Computed values

crystal & symmetry & system & theory & remark & result & lab value \\
\hline
zinc-blende AlAs & - & point defect Al_As (q = 0), supercell of 54 atoms, under aluminum-rich conditions & DFT (LDA) & doubtful: it includes the strain energy of another functional's geometry & ΔE_f 2.58 eV & - \\
hexagonal TiZnO3 & - & (11-20) surface plane, 7.6-Å-thick slab & DFT-PBE & doubtful: it includes the strain energy of another functional's geometry & γ_surf 0.87 J m-2 & - \\
monoclinic NiCoGeSi & No. 11 & (001) surface plane, 17.6-Å-thick slab & DFT (r2SCAN) & - & γ_surf 1.81 J m-2 & - \\
wurtzite AlSb & No. 186 & (10-10) surface plane, 11.3-Å-thick slab & PBE0@PBE & - & calculated min. direct gap 2.352 eV & bulk AlSb (F-43m): smallest direct gap = 2.3 eV (300 K) \\
monoclinic Mo3WTa & No. 8 & - & DFT-PBEsol & without LO-TO splitting & ω_max(Γ) 249 cm^-1 & - \\
hexagonal SnAlMg6 & No. 187 & point defect In_Mg (site 2 of 2), substitution level 1/18 & DFT-PBEsol & doubtful: it includes the strain energy of another functional's geometry & energy of substitution 0.03 eV & - \\
orthorhombic Hg2SiO4 & No. 70 & point defect V_Hg (q = 0), 28-atom simulation cell & PBE+D3(BJ) & - & total spin moment per cell 1.957 μ_B; maximum local spin moment 0.283 μ_B & - \\
HfTiSi4 & Amm2 & (010) surface, 7.2 Å film & WC & - & density of states within about 0.2 eV of the Fermi energy 0.711 states/eV per atom & - \\
MoW5 & Cmmm & (010) surface, 6.7 Å film & DFT-PBE & - & work function Φ 4.88 eV & - \\
SnPb2Se2Te & Immm & (100) surface, 8.7 Å film & DFT-PBEsol & - & calculated band-gap energy 0.27 eV & - \\
Bi2Sb2Te3Se3 & - & sheet & DFT-PBE & - & mean distance to the closest neighbouring atom 2.900 Å; thickness between the outermost atoms 7.672 Å; length of lattice vector a 4.236 Å; unit-cell edge length b 7.332 Å; mean Te–neighbor distance (3 nearest neighbors) 3.083 Å; mean Se–neighbor distance (3 nearest neighbors) 2.927 Å & - \\
tetragonal Fe2PBr & No. 99 & sheet, 3-layer & rev-vdW-DF2 & - & cleavage energy 0.53 J m-2 & - \\
rhombohedral WMo3TaY & No. 160 & - & DFT (r2SCAN) & doubtful: it includes the strain energy of another functional's geometry & ΔE_mix vs. F-43m YTaW4 and F-43m YTaMo4 3.375 meV atom⁻¹ & - \\
orthorhombic BiSeI & No. 62 & (010) surface plane, 4.2-Å-thick slab & HSE06@PBE & - & calculated min. direct gap 2.882 eV & BiSeI (Pnma): smallest direct gap = 1.39 eV (film, room-temperature photoluminescence peak) \\
trigonal MoWSSe3 & No. 156 & point defect Bi_Mo, substitution level 1/4 & PBE+D3(BJ) & doubtful: the moment doesn't fit the electron count, so bands are partly filled on this k-mesh & calculated largest energy gap near the Fermi level 0.363 eV; calculated E_LUMO − E_HOMO 0.000 eV & - \\
hexagonal NiPd & No. 187 & (11-20) surface plane, 8.1-Å-thick slab & DFT-PBE & - & net spin moment 0.58 μB/atom & - \\
PdTa2S3Se3 & Cm & sheet, 1 layer & vdW-DF2 & doubtful & work function Φ 5.69 eV & - \\
tetragonal Sn4Sr3BaO12 & No. 111 & - & DFT-PBE & doubtful: the cell and its end members may not have kept one structure & ΔE_mix vs. I4/mcm SrSnO3 and I4/mcm BaSnO3 5.347 meV atom⁻¹ & - \\
Heusler GaMnCo2 & - & point defect Fe_Mn, substitution level 1/8 & DFT-PBE & - & density of states within about 0.4 eV of the Fermi energy 0.560 states/eV per atom; spin polarization near E_F 58.69 %; total spin moment per cell 33.57 μ_B; maximum local spin moment 2.698 μ_B & - \\
WMo4C5 & Amm2 & (010) surface, 7.2 Å film & DFT-PBEsol & - & γ_surf 3.76 J m-2 & - \\
rock-salt BaTe & No. 225 & - & DFT-PBEsol & - & volume 41.9 Å^3/atom & volume = 42.62 Å³/atom (diffraction) \\
rhombohedral CdPbTe2 & No. 166 & (11-20) surface plane, 6.6-Å-thick slab & DFT-PBEsol & - & γ_surf 0.44 J m-2 & - \\
monoclinic Bi2RbCsF8 & No. 10 & - & PBE0@PBE & doubtful: the k-points may have missed a band edge, or a crossing of bands & calculated band-gap energy 6.86 eV & - \\
ZrTi3S8 & Cm & - & DFT (r2SCAN) & doubtful: it includes the strain energy of another functional's geometry & formation energy -1.41 eV/atom & - \\